First-principles data

When Pd5SbSe2 [I4/mmm] is calculated with r2SCAN+rVV10, the calculated electronic band gap E<sub>g</sub> with SOC included is 0.00 eV.

When calcium magnesium zinc oxide (CaMg<sub>30</sub>ZnO<sub>32</sub>) [P4/mmm, No. 123] is calculated with HSE, the calculated electronic band gap E<sub>g</sub> with SOC included is 6.19 eV.

We ran r²SCAN on YbIrO3 [Cmcm] and found that its calculated electronic band gap E<sub>g</sub> with SOC included is 0.00 eV.

When vanadium tungsten selenide (V<sub>2</sub>WSe<sub>6</sub>) [C2/m, No. 12] is calculated with r2SCAN+rVV10, the calculated electronic band gap E<sub>g</sub> with SOC included is 0.00 eV.

We ran r²SCAN on Pa5Zr [C2/m] and found that its calculated electronic band gap E<sub>g</sub> with SOC included is 0.00 eV.

When nickel chromium telluride (NiCrTe<sub>4</sub>) [C2/m, No. 12] is calculated with r2SCAN+rVV10, the calculated electronic band gap E<sub>g</sub> with SOC included is 0.00 eV.

We ran HSE on mercury platinum tin sulfide (Hg<sub>2</sub>Pt<sub>3</sub>SnS<sub>6</sub>) [P-3m1, No. 164] and found that its calculated electronic band gap E<sub>g</sub> with SOC included is 0.00 eV.

When Sr<sub>2</sub>Pt<sub>3</sub>AgSn<sub>4</sub> intermetallic [P-4m2, No. 115] is calculated with r²SCAN, the calculated electronic band gap E<sub>g</sub> with SOC included is 0.00 eV.

We ran r²SCAN on Hf<sub>2</sub>Ir<sub>5</sub>Sn intermetallic [Pbam, No. 55] and found that its calculated electronic band gap E<sub>g</sub> with SOC included is 0.00 eV.

We ran HSE on zirconium tin sulfide (Zr<sub>4</sub>SnS<sub>8</sub>) [R-3m, No. 166] and found that its calculated electronic band gap E<sub>g</sub> with SOC included is 0.00 eV.

We ran r2SCAN+rVV10 on calcium lanthanum gold antimonide (CaLaAu<sub>2</sub>Sb<sub>2</sub>) [P6<sub>3</sub>/mmc, No. 194] and found that its calculated electronic band gap E<sub>g</sub> with SOC included is 0.00 eV.

We ran r²SCAN on magnesium zirconium antimonide (MgZrSb) [I4/mmm, No. 139] and found that its calculated electronic band gap E<sub>g</sub> with SOC included is 0.00 eV.

We ran r²SCAN on tantalum iron silicide (TaFeSi<sub>2</sub>) [Immm, No. 71] and found that its calculated electronic band gap E<sub>g</sub> with SOC included is 0.00 eV.

When PtSbS [Pca2<sub>1</sub>, No. 29] is calculated with HSE, the calculated electronic band gap E<sub>g</sub> with SOC included is 0.00 eV. Experimentally, PtSbS (P213) has a band gap of 0 eV (a metal, no gap).

When La<sub>2</sub>Ag<sub>3</sub>ZnSn<sub>4</sub> intermetallic [P-4m2, No. 115] is calculated with r²SCAN, the calculated electronic band gap E<sub>g</sub> with SOC included is 0.00 eV.

We ran r²SCAN on Sc4IrCu2In [R-3m] and found that its calculated electronic band gap E<sub>g</sub> with SOC included is 0.00 eV.

We ran r²SCAN on Hf3Co2In3 [P-62m] and found that its calculated electronic band gap E<sub>g</sub> with SOC included is 0.00 eV.

When scandium tin germanide (Sc<sub>4</sub>SnGe<sub>2</sub>) [I-42d, No. 122] is calculated with r²SCAN, the calculated electronic band gap E<sub>g</sub> with SOC included is 0.00 eV.

We ran r2SCAN+rVV10 on rubidium protactinium sulfide (RbPa<sub>3</sub>S<sub>6</sub>) [P2<sub>1</sub>/m, No. 11] and found that its calculated electronic band gap E<sub>g</sub> with SOC included is 0.00 eV.

We ran r2SCAN+rVV10 on yttrium manganese telluride (Y<sub>5</sub>Mn<sub>2</sub>Te<sub>2</sub>) [Cmcm, No. 63] and found that its calculated electronic band gap E<sub>g</sub> with SOC included is 0.00 eV.

When ScRu<sub>3</sub>Sn<sub>2</sub> intermetallic [P-3m1, No. 164] is calculated with r²SCAN, the calculated electronic band gap E<sub>g</sub> with SOC included is 0.00 eV.

We ran r²SCAN on Hf<sub>6</sub>Rh<sub>7</sub>Ga<sub>16</sub> intermetallic [Fm-3m, No. 225] and found that its calculated electronic band gap E<sub>g</sub> with SOC included is 0.00 eV.

We ran HSE on cesium barium osmium oxide (Cs<sub>2</sub>BaOs<sub>3</sub>O<sub>12</sub>) [R-3m, No. 166] and found that its calculated electronic band gap E<sub>g</sub> with SOC included is 0.12 eV.

When Ca<sub>3</sub>Ir<sub>3</sub>Zn intermetallic [Cmcm, No. 63] is calculated with r²SCAN, the calculated electronic band gap E<sub>g</sub> with SOC included is 0.00 eV.